Crystal, Space group, Case, Method, Remark, Result, measured
monoclinic CdScS2Cl, #10, -, MACE-MPA-0 (machine-learned potential), -, formation energy -1.2 eV per atom, -
MoSe2, -, "sheet, on the lattice of MoS2", SCAN, -, electron affinity 3.8 eV, -
trigonal MnCrP2, #164, -, PET-OMat-S (machine-learned potential), -, lowest optical phonon at the zone centre (negative if imaginary) 211.9 cm⁻¹, -
ordered AsSeBr0.25Cl0.25I0.5, -, 2D form, TPSS, "doubtful: the k-points may have missed a band edge, or a crossing of bands", electron affinity 4.0 eV, -
orthorhombic ordered Hf0.25Zr0.25Ti0.5O2, #21, "(001)-plane biaxial strain: +1.5%, cell clamped out of plane", GGA-PBEsol, -, calculated smallest direct gap 2.222 eV, -
tetragonal LaMnRuSi2, #119, "+3% strain along the [100] axis, no transverse cell relaxation", GGA-PBEsol, -, mean distance to the nearest neighbour 2.560 Å; shortest distance from Si to its first shell of neighbours 2.397 Å; longest distance from Si to its first shell of neighbours 2.672 Å, -
GeSnO4, Cmmm, -, HSE06 hybrid DFT, -, calculated band gap 2.8 eV, -
tetragonal ordered SrTi0.5Zr0.5O3, #123, -, SCAN, -, calculated band gap 2.3 eV, -
trigonal NbMoS3Se, #156, -, PET-OMat-S (machine-learned potential), doubtful: it includes the strain energy of another functional's geometry, formation energy -0.9 eV per atom, -
Mg2HfSiO6, R3, -, MACE-MPA-0 (machine-learned potential), -, volume 10 Å³ per atom, -
ZrO2, P42/nmc, -1% uniaxial strain along [001], rigid-ion Morse (force field), doubtful; without LO-TO splitting, highest zone-center phonon frequency 743 cm⁻¹, "unstrained ZrO2 (tetragonal, P42/nmc): highest zone-centre phonon 648 cm⁻¹ (powder, Raman spectroscopy)"
Cd4HgSe5, P63mc, -, PBE0@PBE, -, calculated smallest direct gap 1.585 eV, -
monoclinic ordered Al0.625In0.375P0.25As0.25Sb0.5, #8, -0.8% (010) biaxial strain, PET-OMAD-S (machine-learned potential), -, volume 27 Å³ per atom, -
NaSbSeTe, -, "2D form, uniaxial strain of +1.2% parallel to the shortest primitive vector", GGA-PBEsol, -, transverse strain in the plane -0.609 %, -
SnPbGe2, Cm, -, BLYP, doubtful: it includes the strain energy of another functional's geometry, formation energy 0.2 eV per atom, -
CdMnCl4, -, "2D form, under an in-plane biaxial strain of +1.2%", GGA-PBEsol, -, electron affinity 4.4 eV, -